Mg2Cu3Si (P63/mmc): theory against experiment

Lattice constant c: measured: 7.889 Å (MgZn2 type (C14), low-temperature form) | calculated: DFT (r2SCAN) 7.812 Å
Lattice constant a: measured: 5 Å (MgZn2 type (C14)); 5.004 Å (C14); 5.014 Å (MgZn2 type (C14), low-temperature phase); 5.001 Å (X-ray diffraction) | calculated: DFT (r2SCAN) 4.978 Å